chalcopyrite CuInSe2 (I-42d)
functional: r²SCAN+D3
isotropic shear modulus: 23.3 GPa
E_iso: 62.3 GPa
ν_iso: 0.339
c11: 82.2 GPa
c12: 55.1 GPa
c13: 55.4 GPa
observed: shear modulus 21.81 GPa (polycrystal, 295 K, from pulse-echo speeds of sound), Young's modulus 68.8 GPa (chalcopyrite, ultrasound), Poisson's ratio 0.35 (polycrystal, 295 K, from pulse-echo speeds of sound)

rock-salt PbTe (Fm-3m)
functional: B3LYP
isotropic shear modulus: 23.4 GPa
E_iso: 57.7 GPa
ν_iso: 0.234
c11: 91.7 GPa
c12: 8.3 GPa
c13: 8.3 GPa
observed: shear modulus 22 GPa (cubic, polycrystal, 293 K), Young's modulus 54.1 GPa (300 K, ultrasonic pulse-echo), Poisson's ratio 0.256 (isotropic average of measured elastic constants), C11 107.95 GPa (altaite, 298 K), C12 7.64 GPa (altaite, 298 K)

fluorite-type In2Au
functional: revPBE+D3
isotropic shear modulus: 20.2 GPa
E_iso: 54.9 GPa
ν_iso: 0.359
c11: 88.6 GPa
c12: 53.3 GPa
c13: 53.3 GPa

Ru4LaP12 (Im-3, no. 204)
functional: revPBE
isotropic shear modulus: 98.1 GPa
E_iso: 244 GPa
ν_iso: 0.242
c11: 282 GPa
c12: 95.2 GPa
c13: 95.2 GPa

zinc-blende cuprous chloride
functional: revPBE
isotropic shear modulus: 11.2 GPa
E_iso: 30.9 GPa
ν_iso: 0.372
c11: 48.7 GPa
c12: 36.1 GPa
c13: 36.1 GPa
observed: shear modulus 8.9 GPa, Young's modulus 24.8 GPa, Poisson's ratio 0.396 (zincblende, Hill average from single-crystal stiffnesses, ultrasonic pulse), C11 45.4 GPa (single crystal, 300 K), C12 36.3 GPa (single crystal, 300 K)

C15 V2Ta (Fd-3m, no. 227)
functional: r²SCAN
isotropic shear modulus: 32.0 GPa
E_iso: 91.4 GPa
ν_iso: 0.427
c11: 268 GPa
c12: 179 GPa
c13: 179 GPa
observed: shear modulus 47.8 GPa (10 K, resonant ultrasound spectroscopy), Poisson's ratio 0.375 (300 K, resonant ultrasound spectroscopy); V2Ta (alloy, Im-3m): Young's modulus 143.8 GPa (295 K, resonant ultrasound spectroscopy)

Re2C (P6_3/mmc, no. 194)
functional: revPBE+D3
isotropic shear modulus: 288 GPa
E_iso: 706 GPa
ν_iso: 0.225
c11: 777 GPa
c12: 237 GPa
c13: 210 GPa

eulytine (bismuth orthosilicate)
functional: LAK
isotropic shear modulus: 53.5 GPa
E_iso: 125 GPa
ν_iso: 0.170
c11: 140 GPa
c12: 24.7 GPa
c13: 24.7 GPa

cubic Laves phase Cr2Nb
functional: RPBE
isotropic shear modulus: 63.6 GPa
E_iso: 174 GPa
ν_iso: 0.367
c11: 291 GPa
c12: 180 GPa
c13: 180 GPa
observed: shear modulus 79.6 GPa (experiment quoted from Chu et al. 1995), Young's modulus 220 GPa (Laves), Poisson's ratio 0.34 (experiment quoted from Chu et al. 1995)

NaCl-type calcium telluride
functional: revPBE
isotropic shear modulus: 22.1 GPa
E_iso: 54.6 GPa
ν_iso: 0.234
c11: 74.1 GPa
c12: 14.3 GPa
c13: 14.3 GPa

cubic scandium trifluoride
functional: vdW-DF2
isotropic shear modulus: 40.5 GPa
E_iso: 105 GPa
ν_iso: 0.301
c11: 230 GPa
c12: 17.4 GPa
c13: 17.4 GPa

AlTa4C3 MAX phase
functional: vdW-DF-cx
isotropic shear modulus: 155 GPa
E_iso: 386 GPa
ν_iso: 0.242
c11: 472 GPa
c12: 139 GPa
c13: 149 GPa
observed: shear modulus 132 GPa (β, 413 MAX phase), Young's modulus 324 GPa, Poisson's ratio 0.23 (β)

rock-salt titanium mononitride (Fm-3m, no. 225)
functional: PBEsol
isotropic shear modulus: 202 GPa
E_iso: 497 GPa
ν_iso: 0.226
c11: 648 GPa
c12: 129 GPa
c13: 129 GPa
observed: shear modulus 210 GPa (polycrystal, 298 K), Young's modulus 440 GPa, Poisson's ratio 0.19 (cubic), C11 625 GPa (cubic), C12 165 GPa (cubic)

α-Zr (P63/mmc)
functional: vdW-DF2
isotropic shear modulus: 33.0 GPa
E_iso: 88.2 GPa
ν_iso: 0.336
c11: 137 GPa
c12: 62.6 GPa
c13: 63.3 GPa
observed: shear modulus 33 GPa (hexagonal), Young's modulus 98 GPa (hcp), Poisson's ratio 0.33 (α, hcp, polycrystal), C11 144 GPa (hexagonal, single crystal, 298 K), C12 72.8 GPa (hcp, single crystal, 298 K), C13 67 GPa (single crystal)

BiCuOSe (bismuth copper oxyselenide) (P4/nmm, no. 129)
functional: revPBE+D3
isotropic shear modulus: 39.2 GPa
E_iso: 103 GPa
ν_iso: 0.311
c11: 156 GPa
c12: 73.5 GPa
c13: 68.1 GPa
observed: Young's modulus 78.8 GPa (powder, 300 K), Poisson's ratio 0.25 (298 K)

hcp dysprosium
functional: BEEF-vdW
isotropic shear modulus: 25.6 GPa
E_iso: 63.9 GPa
ν_iso: 0.249
c11: 72.8 GPa
c12: 22.4 GPa
c13: 26.6 GPa
observed: shear modulus 25.4 GPa (low reliability), Young's modulus 64.4 GPa (hcp), Poisson's ratio 0.243 (derived from other measured elastic data), C11 74 GPa (hexagonal, single crystal, 298 K), C12 25.5 GPa (hexagonal, single crystal, 298 K), C13 22.33 GPa (hexagonal, single crystal, 298 K)

L12 Rh3Nb
functional: BEEF-vdW
isotropic shear modulus: 142 GPa
E_iso: 354 GPa
ν_iso: 0.252
c11: 377 GPa
c12: 169 GPa
c13: 169 GPa

2H-tin(IV) sulfide
functional: LDA
isotropic shear modulus: 23.7 GPa
E_iso: 58.9 GPa
ν_iso: 0.242
c11: 134 GPa
c12: 37.0 GPa
c13: 16.6 GPa

NaCl-type terbium mononitride
functional: PBE
isotropic shear modulus: 121 GPa
E_iso: 289 GPa
ν_iso: 0.198
c11: 326 GPa
c12: 76.3 GPa
c13: 76.3 GPa

inverse spinel NiFe2O4 (Imma)
functional: r²SCAN+rVV10
isotropic shear modulus: 72.1 GPa
E_iso: 194 GPa
ν_iso: 0.341
observed: NiFe2O4 (Fd-3m): Young's modulus 180 GPa, Poisson's ratio 0.327 (polycrystal, 298 K); NiFe2O4 (trevorite, Fd-3m): shear modulus 71.3 GPa (ultrasonic)

pyrite-type platinum diantimonide (Pa-3, no. 205)
functional: vdW-DF-cx
isotropic shear modulus: 60.8 GPa
E_iso: 155 GPa
ν_iso: 0.279
c11: 231 GPa
c12: 60.0 GPa
c13: 60.0 GPa
observed: C11 260 GPa (pyrite, single crystal, 298 K, ultrasonic pulse-echo), C12 68 GPa (pyrite, single crystal, 298 K, ultrasonic pulse-echo)

cubic V4GaS8
functional: r²SCAN0
isotropic shear modulus: 40.6 GPa
E_iso: 101 GPa
ν_iso: 0.242

rock-salt NaBr (Fm-3m)
functional: r²SCANh
isotropic shear modulus: 13.5 GPa
E_iso: 33.6 GPa
ν_iso: 0.246
c11: 46.7 GPa
c12: 9.7 GPa
c13: 9.7 GPa
observed: shear modulus 11 GPa (cubic, 293 K, polycrystal average from single-crystal data), Young's modulus 29 GPa, Poisson's ratio 0.26 (cubic, polycrystal, 293 K), C11 40 GPa (cubic, single crystal, 298 K), C12 9.7 GPa (rock-salt, single crystal, 293 K)

BaZnF4 (barium zinc fluoride) (Cmc2_1, no. 36)
functional: vdW-DF2
isotropic shear modulus: 22.8 GPa
E_iso: 60.2 GPa
ν_iso: 0.317
c11: 116 GPa
c12: 42.3 GPa
c13: 59.2 GPa

L10 titanium aluminide
functional: LDA
isotropic shear modulus: 71.6 GPa
E_iso: 181 GPa
ν_iso: 0.264
c11: 217 GPa
c12: 68.7 GPa
c13: 100 GPa
observed: TiAl (γ, P4/mmm): shear modulus 70.1 GPa, Young's modulus 170 GPa (approximate value), Poisson's ratio 0.238

B1 yttrium monosulfide
functional: PBE
isotropic shear modulus: 43.4 GPa
E_iso: 113 GPa
ν_iso: 0.301
c11: 229 GPa
c12: 27.5 GPa
c13: 27.5 GPa
observed: shear modulus 48.9 GPa (from the elastic constants, on a single crystal), Young's modulus 125.5 GPa (single crystal, isotropic average of ultrasonic single-crystal elastic constants), Poisson's ratio 0.284 (NaCl type, polycrystal), C11 250 GPa, C12 20 GPa

niobium tin carbide MAX phase
functional: r²SCAN+D3
isotropic shear modulus: 88.0 GPa
E_iso: 227 GPa
ν_iso: 0.288
c11: 272 GPa
c12: 108 GPa
c13: 142 GPa
observed: Young's modulus 216 GPa

fcc platinum
functional: revTPSS
isotropic shear modulus: 64.9 GPa
E_iso: 181 GPa
ν_iso: 0.396
c11: 357 GPa
c12: 258 GPa
c13: 258 GPa
observed: shear modulus 62 GPa, Young's modulus 168 GPa (293 K), Poisson's ratio 0.39 (298 K), C11 347 GPa (fcc), C12 251 GPa (fcc)

orthorhombic Y-123
functional: BLYP
isotropic shear modulus: 47.2 GPa
E_iso: 121 GPa
ν_iso: 0.279
c11: 192 GPa
c12: 106 GPa
c13: 47.5 GPa
observed: shear modulus 38.5 GPa (291 K, bulk YBCO with microcracks), Young's modulus 189 GPa (orthorhombic, 300 K, TSMG-textured, AFM force spectroscopy), Poisson's ratio 0.26

CsCl-type TmCd (Pm-3m)
functional: LDA
isotropic shear modulus: 30.7 GPa
E_iso: 81.3 GPa
ν_iso: 0.324
c11: 95.8 GPa
c12: 67.3 GPa
c13: 67.3 GPa

Cu2CeSi2 (I4/mmm, no. 139)
functional: optB88-vdW
isotropic shear modulus: 70.2 GPa
E_iso: 174 GPa
ν_iso: 0.238
c11: 201 GPa
c12: 49.4 GPa
c13: 78.6 GPa

fcc calcium (Fm-3m, no. 225)
functional: revPBE+D3
isotropic shear modulus: 8.23 GPa
E_iso: 21.4 GPa
ν_iso: 0.297
c11: 22.5 GPa
c12: 15.0 GPa
c13: 15.0 GPa
observed: shear modulus 7.85 GPa (0 K), Young's modulus 20.7 GPa, Poisson's ratio 0.31 (fcc, polycrystal), C11 22.8 GPa (single crystal), C12 18.22 GPa (inelastic neutron scattering)